{"formula": "Sc4RhInGa2", "sg": "#166", "case": "(11-20) face, 9.5 Å film", "xc": "optPBE-vdW", "density of states within about 0.2 eV of the Fermi level [states/eV per atom]": 0.797}
{"formula": "Mn3ZnC", "sg": "#221", "case": "Zn-site Ga (Ga_Zn), 1 in 7", "xc": "MACE-MPA-0 (machine-learned potential)", "substitution energy [eV]": -0.66}
{"formula": "ordered Sn0.375Si0.625", "sg": "#156", "case": "neutral vacant Sn site (Va_Sn) (next to 4 Sn), 32-atom cell", "xc": "r2SCAN", "mean outward shift of the defect site's first shell of neighbours [Å]": -0.507, "largest shift of a host atom [Å]": 0.550}
{"formula": "Mn4Co8Zn3In", "sg": "#221", "xc": "PBEsol+DMFT", "largest lasting moment of a d shell in the paramagnet [μB]": 3.189, "largest instantaneous moment of a d shell [μB]": 3.417}
{"formula": "BaPdI4O12", "sg": "#1", "case": "O-site F (F_O) (site 4 of 12), 8.33% F", "xc": "HSE06", "calculated widest gap near the Fermi level [eV]": 1.768, "calculated gap between filled and empty levels [eV]": 1.768, "net spin moment of the cell [μB]": 1, "experimental value": "undoped BaPdI4O12 (P1): band gap = 1.97 eV (UV-vis diffuse reflectance)"}
{"formula": "Al2Ge2O7", "sg": "#14", "case": "(010) face, 14.4 Å film", "xc": "PBEsol", "surface energy [J/m2]": 1.09}
{"formula": "chalcopyrite AgAlS2", "xc": "PBEsol", "lattice constant a [Å]": 5.628, "lattice constant c [Å]": 10.45, "experimental value": "a = 5.707, c = 10.28 Å (chalcopyrite, 298 K)"}
{"formula": "In2BPAs2", "sg": "#44", "case": "neutral vacant B site (Va_B), 30-atom cell", "xc": "HSEsol", "density of states within about 0.4 eV of the Fermi level [states/eV per atom]": 0.270}
{"formula": "Zr3PdAu2Zn3", "sg": "#189", "case": "neutral Zn self-interstitial (Zn_i), 27-atom cell", "xc": "PBEsol", "density of states within about 0.4 eV of the Fermi level [states/eV per atom]": 0.652}
{"formula": "KYbS2", "case": "(11-20) surface slab, about 8 Å thick, with Na for the outermost K", "xc": "r2SCAN", "remark": "4f levels left out", "ionization energy [eV]": 5.10}
{"formula": "Cd2HgZn2Se5", "sg": "#160", "case": "(11-20) face, 6.3 Å film", "xc": "HSE06", "calculated smallest direct gap [eV]": 2.225}
{"formula": "Hf2Si", "sg": "#140", "case": "(100) face, 13.0 Å film", "xc": "r2SCAN+SOC", "calculated band gap [eV]": 0.00}
{"formula": "HfTiN2", "sg": "I41/amd", "case": "neutral Hf vacancy, 32-atom cell", "xc": "OFR2", "density of states within about 0.4 eV of the Fermi level [states/eV per atom]": 0.378}
{"formula": "Y3IrO", "sg": "#63", "case": "(100) face, 3.7 Å film", "xc": "PBEsol", "calculated band gap [eV]": 0.00}
{"formula": "CaLa4N4", "sg": "#87", "case": "(001) face, 7.9 Å film", "xc": "AM05", "density of states within about 0.2 eV of the Fermi level [states/eV per atom]": 0.660}
{"formula": "SrAg2Al2", "sg": "Cmme", "xc": "r2SCAN", "lattice constant a [Å]": 6.293, "lattice constant b [Å]": 6.324, "lattice constant c [Å]": 11.04}
{"formula": "Zr3RhN", "sg": "#63", "xc": "r2SCAN", "lattice constant a [Å]": 3.283, "lattice constant b [Å]": 11.54, "lattice constant c [Å]": 8.900, "density [g/cm³]": 7.696, "mean distance to the nearest neighbour [Å]": 2.379, "shortest distance between two atoms [Å]": 2.278}
{"formula": "rhombohedral SrUO4", "xc": "LDA", "remark": "doubtful", "mean electron effective mass [m_e]": 4.64}
{"formula": "RbCuTe3", "sg": "#15", "case": "(001) face, 3.8 Å film", "xc": "PET-OMAD-S (machine-learned potential)", "surface energy [J/m2]": 0.26}
{"formula": "Zr2ZnIn", "sg": "#123", "case": "neutral In on the Zn site (In_Zn), 32-atom cell", "xc": "SG4", "density of states within about 0.4 eV of the Fermi level [states/eV per atom]": 0.803}
{"formula": "BiGaSnTe", "sg": "R3m", "case": "sheet, 2 layers", "xc": "HSE06+D3(BJ)", "calculated band gap [eV]": 0.30}
{"formula": "Zn2Al7", "sg": "#162", "case": "Zn-site Ni (Ni_Zn), 1 in 6", "xc": "rMS-RPBEl", "remark": "doubtful: it includes the strain energy of another functional's geometry", "substitution energy [eV]": -0.83}
{"formula": "B3 BeSe", "case": "Be-site Rh (Rh_Be), 1 in 27", "xc": "LDA", "remark": "doubtful: the moment doesn't fit the electron count, so bands are partly filled on this k-mesh", "net spin moment of the cell [μB]": 1.815, "largest spin moment on one atom [μB]": 0.944}
{"formula": "YPt2Si", "sg": "Pnma", "case": "(100) surface, 10.9 Å film", "xc": "r2SCAN", "surface energy [J/m2]": 1.90}
{"formula": "Co8Ni2Pt", "sg": "#12", "xc": "PBEsol", "formation energy [eV/atom]": 0.00}
{"formula": "CdSbO2F", "sg": "#11", "case": "2D sheet, 1 layer", "xc": "PBEsol+D3(BJ)", "remark": "doubtful: it includes the strain energy of another functional's geometry", "formation energy [eV/atom]": -1.36}
{"formula": "Ca3ZnO4", "sg": "#31", "case": "neutral Zn on the Ca site (Zn_Ca) (site 1 of 2), 32-atom cell, from the pure elements", "xc": "LDA", "remark": "doubtful: it includes the strain energy of another functional's geometry", "formation energy [eV]": 3.59}
{"formula": "K2Ag2GeS4", "sg": "#70", "case": "(001) face, 5.2 Å film", "xc": "HSE06", "calculated smallest direct gap [eV]": 3.597}
{"formula": "wurtz-stannite Ag2CdSiS4", "case": "S-site Se (Se_S) (site 1 of 3), 1 in 16", "xc": "TM", "calculated widest gap near the Fermi level [eV]": 1.110, "calculated gap between filled and empty levels [eV]": 1.110, "experimental value": "undoped Ag2CdSiS4 (Pmn21): band gap = 2.56 eV (powder, diffuse reflectance)"}
{"formula": "Ni5Cu", "sg": "P-6m2", "case": "(11-20) surface, 4.9 Å film", "xc": "r2SCAN", "surface energy [J/m2]": 2.35}
{"formula": "IrB2", "sg": "#59", "case": "(100) face, 7.8 Å film", "xc": "TM", "density of states within about 0.2 eV of the Fermi level [states/eV per atom]": 0.247}
{"formula": "HgBa2CuO4", "sg": "#123", "case": "neutral Li interstitial (Li_i), 32-atom cell, from the pure elements", "xc": "r2SCAN", "formation energy [eV]": -0.42}